Crystal	Symmetry	System	Functional	Remark	Result	measured
thortveitite (scandium disilicate)	-	-	rigid-ion Morse (force field)	-	mean atomic volume 11.7 A^3/atom	volume 11.47 Å³/atom (diffraction)
trigonal tin dioxide	P3221	-	MS2	doubtful: it includes the strain energy of another functional's geometry	formation enthalpy -1.46 eV atom⁻¹	SnO2 (tetragonal, P42/mnm): formation enthalpy -580.7 kJ/mol (298 K)
hexagonal MoTiS2Se2	P-6m2	Mo_Ti^{0} center, 24-site supercell	GFN1-xTB (tight binding)	doubtful: it relaxed to a cell whose proportions differ from the given one's by over 8%	N(E) within ~0.4 eV of EF 0.617 states/eV per atom	-
In2TeSe	P4/mmm	-	PBE	without LO-TO splitting	highest optical phonon frequency at Γ 125 cm^-1	-
(11-20)-oriented 2H-germanium surface	-	H-passivated thin film, t = 4.1 Å	PBE	-	IP 5.39 eV	-
InGa4As5	Imm2	-	HSEsol	doubtful: the result may owe much to the strain of another method's geometry	calculated Eg 0.65 eV	Ga0.8In0.2As (alloy, F-43m): band gap 1.13 eV (film, 300 K, direct; epitaxial single crystal on (100) GaAs, n = 1e17-1e18 cm-3, electroreflectance)
(101)-oriented CuAl2-type iron distannide surface	-	film 4.1 angstroms in thickness	PBEsol	not the ground state	calculated Eg 0.00 eV	-
(11-20)-oriented trigonal AlGaNAs surface	P3m1	film 8.8 angstroms in thickness	r2SCAN	-	conduction band minimum below the vacuum level 3.95 eV	-
ordered MnPSe2.5S0.5	-	nanosheet	PBEsol	not the ground state	workfunction 4.79 eV	-
(110)-oriented cubic SnPd2Li surface	Fm-3m	film 4.4 angstroms in thickness	LDA	-	workfunction 4.32 eV	-
trigonal SnAl7Te2Se2S4	P3m1	pair in the close arrangement	PBE+D3(BJ)	-	unit-cell edge length a 7.545 Å; lattice constant c 16.36 Å; closest separation of the Sn atom pair 3.035 Å	-
(010)-oriented orthorhombic Al3Zn2 surface	Immm	film 21.3 angstroms in thickness	PBE+D3	-	surface formation energy 1.23 J m-2	-
(11-20)-oriented rhombohedral ordered ZnSe0.2Te0.8 surface	R3m	film 8.5 angstroms in thickness	r2SCAN	-	mean distance to the closest neighbouring atom 2.542 Å; slab thickness d between the centres of the outermost atoms 6.963 Å; min. internuclear distance 2.386 Å	-
(100)-oriented orthorhombic ordered PbS0.5Se0.5 surface	Pmn21	film 8.6 angstroms in thickness	HSEsol	-	calculated Eg 1.54 eV	bulk PbS0.5Se0.5 (alloy, Fm-3m): band gap 0.33 eV (300 K)
trigonal SnHf3S8	P-3m1	-	r2SCAN+D3(BJ)-ATM	-	formation energy referenced to the P-3m1 phases of HfS2 and SnS2 45.96 meV/atom	-
PtPdGeSi	Pmn21	(100) surface, 3.6 Å film	PBEsol	-	mean distance to the closest neighbouring atom 2.420 Å; slab thickness d between the centres of the outermost atoms 2.894 Å; min. internuclear distance 2.381 Å	-
(010)-oriented monoclinic ordered AlP0.75As0.25 surface	Cm	film 3.9 angstroms in thickness	rev-vdW-DF2	-	IP 6.06 eV	-
PdTa2S6	-	W_Ta center in a sheet, 16.7% W substitution	PBEsol	-	workfunction 5.35 eV	-
hexagonal Sn2Cr	P6222	-	PET-OMat-S (machine-learned potential)	-	mean atomic volume 20.3 A^3/atom	Sn2Cr (Fddd): volume 19.60 Å³/atom (diffraction)
orthorhombic PAsO4	Pnma	nanosheet, layer number N = 1	PBE+D3(BJ)	-	IP 8.69 eV	-
trigonal YLa	P3m1	-	PBE	-	unit-cell edge length a 3.678 Å; lattice constant c 11.86 Å; ρ 5.445 g/cm^3; mean distance to the closest neighbouring atom 3.599 Å; min. internuclear distance 3.543 Å	-
(010)-oriented orthorhombic indium monoselenide surface	Pnnm	film 5.6 angstroms in thickness	LDA	doubtful	workfunction 4.89 eV	InSe (R3m): work function 4.5 eV ((001) face, XPS secondary-electron cutoff)
trigonal ordered Zr0.5Ti0.5S2	P-3m1	V_Ti^{0} center, 24-site supercell	vdW-DF-C09	doubtful: the moment doesn't fit the electron count, so bands are partly filled on this k-mesh	total magnetic moment per cell 0.951 μB; max. atomic spin moment ms 0.147 μB	-
(010)-oriented orthorhombic NiFeB2 surface	Pmc21	film 11.7 angstroms in thickness	PBE	doubtful	workfunction 5.06 eV	-